Simulation summary

formula & symmetry & case & functional & V/N [Å3/atom] & measured \\
\hline
tetragonal RbLaZr$_{2}$S$_{6}$ & P4/mmm, #123 & - & GGA-PBEsol & 24.1 & - \\
Mn2AlB & Pmn21 & - & MACE-MPA-0 (machine-learned potential) & 10.9 & - \\
CoNi$_{3}$Si$_{4}$ & Pmc2$_{1}$ & - & GGA-PBE & 12.1 & - \\
AlGaO$_{3}$ & R$\bar{3}$c & - & GGA-PBE & 9.5 & - \\
AsGa$_{4}$P$_{3}$ & P$\bar{4}$m2 & -0.8% biaxial strain in the (001) plane & r2SCAN+D3(BJ) & 20.7 & - \\
Si$_{8}$TaTi$_{3}$ & C222 & - & PET-OMat-S (machine-learned potential) & 14.3 & - \\
EuSnN2 & P3m1 & +0.8% biaxial strain in the (0001) plane & GGA-PBE & 18.5 & - \\
GaN$_{3}$Sc$_{2}$ & P$\bar{3}$m1 & -0.8% uniaxial strain along [11-20] & PET-MAD-S 1.6 (machine-learned potential) & 10.6 & - \\
zinc-blende AlP & F$\bar{4}$3m & - & GGA-PBE & 20.9 & - \\
C & R$\bar{3}$m & +2% biaxial strain in the (0001) plane & rev-vdW-DF2 & 9.3 & unstrained C (Fd-3m): volume 5.67 Å³/atom (293 K, diffraction) \\
F$_{8}$Li$_{6}$Mg & Fm$\bar{3}$m & +1% biaxial strain in the (110) plane & PET-MAD-S 1.6 (machine-learned potential) & 9.1 & - \\
B2 MoTa & - & - & MS2 & 16.4 & - \\
HgMgTe$_{2}$ & Fd$\bar{3}$m & - & PET-MAD-S 1.6 (machine-learned potential) & 27.8 & - \\
BaSrBi & I4/mmm & -1% biaxial strain in the (001) plane & GGA-PBEsol & 39.1 & - \\
TaNbS8 & P422 & - & LDA & 17.8 & - \\
Se$_{7}$Sn$_{3}$TeZn$_{5}$ & Pm & - & rev-vdW-DF2 & 27.6 & - \\
Mg3CoCr8O16 & Cm & - & PBE+U & 10.8 & - \\
Cl$_{2}$La$_{2}$P$_{2}$Sr & Cc & +0.5% biaxial strain in the (001) plane & GGA-PBE & 27.4 & - \\
CGe & P3m1 & - & r2SCAN+D3(BJ) & 11.8 & - \\
monoclinic Ag$_{2}$CO$_{3}$ & - & +3% biaxial strain in the (100) plane & PET-OMAD-S+D3(BJ) (machine-learned potential) & 12.1 & unstrained Ag2CO3 (P21/m): volume 12.57 Å³/atom (diffraction) \\
IrO$_{5}$W & Amm2 & +2% uniaxial strain along [010] & r²SCAN & 13.2 & - \\
SeSn$_{2}$Te & R$\bar{3}$m & - & GGA-PBE & 30.9 & - \\
As$_{3}$GaIn$_{3}$P & R3m & - & PW91 & 27.8 & - \\
Pt3Zn7 & Im-3m & - & PET-OMAD-S (machine-learned potential) & 16.6 & - \\
O$_{4}$Tl$_{5}$V & Pmn2$_{1}$ & - & PBE+U & 25.8 & - \\
Si$_{4}$Ti$_{3}$Zr & Pmmm & - & PET-OMAD-S (machine-learned potential) & 15.0 & - \\
AlGaLa$_{2}$Ni$_{8}$ & P$\bar{6}$m2 & - & r²SCAN & 14.7 & - \\
NaCl-type SZn & - & - & r²SCAN & 16.2 & SZn (16-layer polytype, P63mc): volume 19.78 Å³/atom (diffraction) \\
BiO$_{2}$Rb & C2/c & - & PBE+D3(BJ) & 21.2 & - \\
AlIn$_{3}$P$_{2}$Sb$_{2}$ & R3m & +0.5% uniaxial strain along [11-20] & SevenNet-l3i5+D3(BJ) (machine-learned potential) & 28.5 & - \\
SSeW & P3m1 & +0.75% uniaxial strain along [11-20] & PET-MAD-S 1.6+D3(BJ) (machine-learned potential) & 19.4 & - \\
HfSe$_{4}$Zr & P$\bar{4}$m2 & - & GGA-PBEsol & 23.1 & - \\